Calculated properties

Formula, Symmetry, Functional, Remark, Result, expt.
TiGeSi(010) surface, "Cmcm, #63", r2SCAN, "on (010), nearest to Ge", energy of H2's fragments side by side in r2SCAN 0.70 eV, -
LuNi3Ru3P4, "Pm, #6", PBEsol, -, energy of formation -0.8 eV per atom, -
CaYCuI6(0001) surface, "P312, #149", r2SCAN+rVV10, -, surface energy 0.1 J/m², -
⅔ H + ⅓ As on Si(111) at −2% strain, -, VASP (PBE), -, grafting energy -0.222 eV per site; ionisation potential 4.60 eV; electron affinity 4.24 eV, -
CsLiBr2, P4/nmm, an optimally tuned hybrid with spin-orbit coupling, -, calculated band gap 7.5 eV, -
GaSbO4, "P2/c, #13", r2SCAN, -, net moment 0.0 μB per atom, -
compound NbMo (B2) with molybdenum richness equal to 0.49, -, PBE, -, mean surface energy 2.47 J/m²; spread of the work function 366 meV; mean surface stress 1.75 N/m, -
BaMgGe, "P4/nmm, #129", PBE, -, volume 29 Å³ per atom, volume = 28.42 Å³/atom (diffraction)